Q: What does Boltzmann equation in r2SCAN+rVV10 give for pyrite-type zinc diselenide?
A: The fractional contribution of intermode tunnelling to κ_ph at T = 300 K from the phonon Boltzmann equation in r2SCAN is 17.68 %, the ratio of largest to smallest principal lattice thermal conductivity at 300 K from the phonon Boltzmann equation at the r²SCAN level is 1.00, the smallest eigenvalue of the κ_L tensor at 300 K (r2SCAN-BTE) is 1.67 W/mK, the mean relative spectral width of the phonon modes at 300 K from Boltzmann transport theory at the r²SCAN level is 4.69 %, the average lattice thermal conductivity at 300 K from the Boltzmann transport equation with r2SCAN is 1.67 W/mK and the average κ_lat (r2SCAN+vdW, 300 K, grain size 20 nm) is 1.01 W/mK.

Task: estimate the Boltzmann equation in r2SCAN result for Sr3Ge2O7 [I4/mmm].
Answer: fractional contribution of intermode tunnelling to κ_ph at T = 300 K from the phonon Boltzmann equation in r2SCAN 6.96 %, ratio of largest to smallest principal lattice thermal conductivity at 300 K from the phonon Boltzmann equation at the r²SCAN level 1.76, lattice thermal conductivity along the least conductive direction at 300 K (r2SCAN) 5.16 W/mK, mean relative spectral width of the phonon modes at 300 K from Boltzmann transport theory at the r²SCAN level 2.51 % and average lattice thermal conductivity at 300 K from the Boltzmann transport equation with r2SCAN 7.77 W/mK

Task: estimate the Boltzmann equation in r2SCAN result for Ca3LiSi2N5 [C2/c].
Answer: fractional contribution of intermode tunnelling to κ_ph at T = 300 K from the phonon Boltzmann equation in r2SCAN 59.11 % and mean relative spectral width of the phonon modes at 300 K from Boltzmann transport theory at the r²SCAN level 7.42 %

Task: estimate the Boltzmann equation in r2SCAN result for TiAl4O8 [C2/m].
Answer: fractional contribution of intermode tunnelling to κ_ph at T = 300 K from the phonon Boltzmann equation in r2SCAN 4.00 %, ratio of largest to smallest principal lattice thermal conductivity at 300 K from the phonon Boltzmann equation at the r²SCAN level 2.84, smallest eigenvalue of the κ_L tensor at 300 K (r2SCAN-BTE) 10.75 W/mK, mean relative spectral width of the phonon modes at 300 K from Boltzmann transport theory at the r²SCAN level 1.40 % and lattice thermal conductivity (κ_xx + κ_yy + κ_zz)/3 at 300 K in r2SCAN 18.78 W/mK

Q: What does Boltzmann equation in r2SCAN+rVV10 give for Y2BaSe4 [Pnma]?
A: The fractional contribution of intermode tunnelling to κ_ph at T = 300 K from the phonon Boltzmann equation in r2SCAN is 8.36 %, the lattice thermal conductivity anisotropy κ_max/κ_min at 300 K (dispersion-corrected r2SCAN) is 2.21, the lowest directional κ_L at 300 K (r2SCAN+vdW) is 1.84 W/mK, the mean relative phonon linewidth at 300 K (dispersion-corrected r2SCAN) is 1.1 % and the average lattice thermal conductivity at 300 K from the Boltzmann transport equation with r2SCAN is 2.61 W/mK.

Q: What does Boltzmann equation in r2SCAN give for Ca3SnN3 [R-3]?
A: The fractional contribution of intermode tunnelling to κ_ph at T = 300 K from the phonon Boltzmann equation in r2SCAN is 8.63 %, the ratio of largest to smallest principal lattice thermal conductivity at 300 K from the phonon Boltzmann equation at the r²SCAN level is 1.31, the smallest eigenvalue of the κ_L tensor at 300 K (r2SCAN-BTE) is 3.57 W/mK, the mean relative spectral width of the phonon modes at 300 K from Boltzmann transport theory at the r²SCAN level is 2.84 % and the lattice thermal conductivity (κ_xx + κ_yy + κ_zz)/3 at 300 K in r2SCAN is 4.32 W/mK.

Task: estimate the Boltzmann equation in r2SCAN+rVV10 result for CdSbP [C2].
Answer: fractional contribution of intermode tunnelling to κ_ph at T = 300 K from the phonon Boltzmann equation in r2SCAN 2.00 %, ratio of largest to smallest principal lattice thermal conductivity at 300 K from the phonon Boltzmann equation at the r²SCAN level 1.53, smallest eigenvalue of the κ_L tensor at 300 K (r2SCAN-BTE) 2.16 W/mK, mean relative spectral width of the phonon modes at 300 K from Boltzmann transport theory at the r²SCAN level 2.10 % and r²SCAN+rVV10 κ_l,avg at T = 300 K 2.57 W/mK

Q: What does Boltzmann equation in r2SCAN+rVV10 give for InCuTeS [I212121]?
A: The fractional contribution of intermode tunnelling to κ_ph at T = 300 K from the phonon Boltzmann equation in r2SCAN is 1.45 %, the ratio of largest to smallest principal lattice thermal conductivity at 300 K from the phonon Boltzmann equation at the r²SCAN level is 1.33, the smallest eigenvalue of the κ_L tensor at 300 K (r2SCAN-BTE) is 4.57 W/mK, the mean relative spectral width of the phonon modes at 300 K from Boltzmann transport theory at the r²SCAN level is 1.88 % and the r²SCAN+rVV10 κ_l,avg at T = 300 K is 5.48 W/mK.

Q: What does Boltzmann equation in r2SCAN+rVV10 give for Bi2SeS2 [R-3m]?
A: The fractional contribution of intermode tunnelling to κ_ph at T = 300 K from the phonon Boltzmann equation in r2SCAN is 6.00 %, the ratio of largest to smallest principal lattice thermal conductivity at 300 K from the phonon Boltzmann equation at the r²SCAN level is 3.38, the smallest eigenvalue of the κ_L tensor at 300 K (r2SCAN-BTE) is 0.92 W/mK, the mean relative spectral width of the phonon modes at 300 K from Boltzmann transport theory at the r²SCAN level is 3.50 % and the r²SCAN+rVV10 κ_l,avg at T = 300 K is 2.38 W/mK.
In experiments on Bi2SeS2 (Pnma), the thermal conductivity is 0.72 W/(m K) (polycrystal, 98% dense, 295 K, less the electrons' part, laser flash).

Task: estimate the Boltzmann equation in r2SCAN result for SrLa2Te4 [I-42d].
Answer: fractional contribution of intermode tunnelling to κ_ph at T = 300 K from the phonon Boltzmann equation in r2SCAN 17.34 %, lattice thermal conductivity anisotropy κ_max/κ_min at 300 K (r2SCAN) 1.03, lattice thermal conductivity along the least conductive direction at 300 K (r2SCAN) 1.02 W/mK, mode-averaged phonon linewidth normalized by frequency at 300 K with the r2SCAN meta-GGA 1.9 % and average lattice thermal conductivity at 300 K from the Boltzmann transport equation with r2SCAN 1.03 W/mK

Task: estimate the Boltzmann equation in r2SCAN result for ZnGeAsP [I212121].
Answer: fractional contribution of intermode tunnelling to κ_ph at T = 300 K from the phonon Boltzmann equation in r2SCAN 0.43 %, lattice thermal conductivity anisotropy κ_max/κ_min at 300 K (r2SCAN) 1.05, lattice thermal conductivity along the least conductive direction at 300 K (r2SCAN) 22.28 W/mK, mode-averaged phonon linewidth normalized by frequency at 300 K with the r2SCAN meta-GGA 0.7 % and average lattice thermal conductivity at 300 K from the Boltzmann transport equation with r2SCAN 22.66 W/mK

Q: What does Boltzmann equation in r2SCAN give for zinc-blende beryllium selenide?
A: The fractional contribution of intermode tunnelling to κ_ph at T = 300 K from the phonon Boltzmann equation in r2SCAN is 0.34 %, the ratio of largest to smallest principal lattice thermal conductivity at 300 K from the phonon Boltzmann equation at the r²SCAN level is 1.00, the smallest eigenvalue of the κ_L tensor at 300 K (r2SCAN-BTE) is 100.19 W/mK, the mean relative spectral width of the phonon modes at 300 K from Boltzmann transport theory at the r²SCAN level is 0.20 % and the lattice thermal conductivity (κ_xx + κ_yy + κ_zz)/3 at 300 K in r2SCAN is 100.0 W/mK.

Q: What does Boltzmann equation in r2SCAN give for ordered BeTe0.75Se0.25 [P-4m2]?
A: The fractional contribution of intermode tunnelling to κ_ph at T = 300 K from the phonon Boltzmann equation in r2SCAN is 0.23 %, the ratio of largest to smallest principal lattice thermal conductivity at 300 K from the phonon Boltzmann equation at the r²SCAN level is 1.46, the smallest eigenvalue of the κ_L tensor at 300 K (r2SCAN-BTE) is 30.46 W/mK, the mean relative spectral width of the phonon modes at 300 K from Boltzmann transport theory at the r²SCAN level is 0.35 % and the lattice thermal conductivity (κ_xx + κ_yy + κ_zz)/3 at 300 K in r2SCAN is 39.7 W/mK.

Q: What does Boltzmann equation in r2SCAN give for zinc-blende aluminum phosphide [F-43m]?
A: The fractional contribution of intermode tunnelling to κ_ph at T = 300 K from the phonon Boltzmann equation in r2SCAN is 0.00 %, the ratio of largest to smallest principal lattice thermal conductivity at 300 K from the phonon Boltzmann equation at the r²SCAN level is 1.00, the smallest eigenvalue of the κ_L tensor at 300 K (r2SCAN-BTE) is 106.44 W/mK, the mean relative spectral width of the phonon modes at 300 K from Boltzmann transport theory at the r²SCAN level is 0.30 % and the lattice thermal conductivity (κ_xx + κ_yy + κ_zz)/3 at 300 K in r2SCAN is 106.44 W/mK.
Experiment gives AlP (F-43m) a thermal conductivity of 0.9 W/(cm K) (300 K).

Q: What does Boltzmann equation in r2SCAN+rVV10 give for β-gallium(III) selenide [Cc]?
A: The fractional contribution of intermode tunnelling to κ_ph at T = 300 K from the phonon Boltzmann equation in r2SCAN is 1.64 %, the ratio of largest to smallest principal lattice thermal conductivity at 300 K from the phonon Boltzmann equation at the r²SCAN level is 1.48, the smallest eigenvalue of the κ_L tensor at 300 K (r2SCAN-BTE) is 4.30 W/mK, the mean relative spectral width of the phonon modes at 300 K from Boltzmann transport theory at the r²SCAN level is 0.93 % and the r²SCAN+rVV10 κ_l,avg at T = 300 K is 5.24 W/mK.
As measured, Ga2Se3 (phase not stated) has a thermal conductivity of 0.005 W/(cm K) (298 K, lattice part).

Q: What does Boltzmann equation in r2SCAN+rVV10 give for Mo3Se3I [R-3]?
A: The fractional contribution of intermode tunnelling to κ_ph at T = 300 K from the phonon Boltzmann equation in r2SCAN is 2.55 % and the mean relative spectral width of the phonon modes at 300 K from Boltzmann transport theory at the r²SCAN level is 1.31 %.

Task: estimate the Boltzmann equation in r2SCAN result for Hf2AlN MAX phase [P63/mmc].
Answer: fractional contribution of intermode tunnelling to κ_ph at T = 300 K from the phonon Boltzmann equation in r2SCAN 0.00 % and mode-averaged phonon linewidth normalized by frequency at 300 K with the r2SCAN meta-GGA 0.6 %

Task: estimate the Boltzmann equation in r2SCAN result for SnMg2SiAs4 [I-4].
Answer: fractional contribution of intermode tunnelling to κ_ph at T = 300 K from the phonon Boltzmann equation in r2SCAN 0.38 %, lattice thermal conductivity anisotropy κ_max/κ_min at 300 K (r2SCAN) 1, lattice thermal conductivity along the least conductive direction at 300 K (r2SCAN) 14.44 W/mK, mode-averaged phonon linewidth normalized by frequency at 300 K with the r2SCAN meta-GGA 0.6 % and average lattice thermal conductivity at 300 K from the Boltzmann transport equation with r2SCAN 14.46 W/mK

Task: estimate the Boltzmann equation in r2SCAN result for Sr6YScB6O18 [R-3].
Answer: fractional contribution of intermode tunnelling to κ_ph at T = 300 K from the phonon Boltzmann equation in r2SCAN 26.88 %, ratio of largest to smallest principal lattice thermal conductivity at 300 K from the phonon Boltzmann equation at the r²SCAN level 1.18, lattice thermal conductivity along the least conductive direction at 300 K (r2SCAN) 1.50 W/mK, mean relative spectral width of the phonon modes at 300 K from Boltzmann transport theory at the r²SCAN level 3.16 % and average lattice thermal conductivity at 300 K from the Boltzmann transport equation with r2SCAN 1.59 W/mK

Q: What does Boltzmann equation in r2SCAN give for GdBiO3 [R-3]?
A: The fractional contribution of intermode tunnelling to κ_ph at T = 300 K from the phonon Boltzmann equation in r2SCAN is 14.71 % and the mean relative spectral width of the phonon modes at 300 K from Boltzmann transport theory at the r²SCAN level is 4.49 %.

Task: estimate the Boltzmann equation in r2SCAN result for holmium stannate pyrochlore.
Answer: fractional contribution of intermode tunnelling to κ_ph at T = 300 K from the phonon Boltzmann equation in r2SCAN 16.00 %, ratio of largest to smallest principal lattice thermal conductivity at 300 K from the phonon Boltzmann equation at the r²SCAN level 1.00, lattice thermal conductivity along the least conductive direction at 300 K (r2SCAN) 3.26 W/mK, mean relative spectral width of the phonon modes at 300 K from Boltzmann transport theory at the r²SCAN level 4.00 % and average lattice thermal conductivity at 300 K from the Boltzmann transport equation with r2SCAN 3.26 W/mK

Task: estimate the Boltzmann equation in r2SCAN result for NaNb2O8As [P21/c].
Answer: fractional contribution of intermode tunnelling to κ_ph at T = 300 K from the phonon Boltzmann equation in r2SCAN 30.49 %, ratio of largest to smallest principal lattice thermal conductivity at 300 K from the phonon Boltzmann equation at the r²SCAN level 2.34, smallest eigenvalue of the κ_L tensor at 300 K (r2SCAN-BTE) 1.19 W/mK, mean relative spectral width of the phonon modes at 300 K from Boltzmann transport theory at the r²SCAN level 2.85 % and lattice thermal conductivity (κ_xx + κ_yy + κ_zz)/3 at 300 K in r2SCAN 1.87 W/mK

Task: estimate the Boltzmann equation in r2SCAN result for calcium metavanadate (CaV2O6) [C2/m].
Answer: fractional contribution of intermode tunnelling to κ_ph at T = 300 K from the phonon Boltzmann equation in r2SCAN 10.91 %, lattice thermal conductivity anisotropy κ_max/κ_min at 300 K (r2SCAN) 3.56, lattice thermal conductivity along the least conductive direction at 300 K (r2SCAN) 1.88 W/mK, mode-averaged phonon linewidth normalized by frequency at 300 K with the r2SCAN meta-GGA 3.7 % and average lattice thermal conductivity at 300 K from the Boltzmann transport equation with r2SCAN 4.01 W/mK

Q: What does Boltzmann equation in r2SCAN give for lanthanum borogermanate stillwellite [P31]?
A: The fractional contribution of intermode tunnelling to κ_ph at T = 300 K from the phonon Boltzmann equation in r2SCAN is 13.77 %, the ratio of largest to smallest principal lattice thermal conductivity at 300 K from the phonon Boltzmann equation at the r²SCAN level is 1.82, the lattice thermal conductivity along the least conductive direction at 300 K (r2SCAN) is 2.66 W/mK, the mean relative spectral width of the phonon modes at 300 K from Boltzmann transport theory at the r²SCAN level is 2.05 % and the average lattice thermal conductivity at 300 K from the Boltzmann transport equation with r2SCAN is 3.38 W/mK.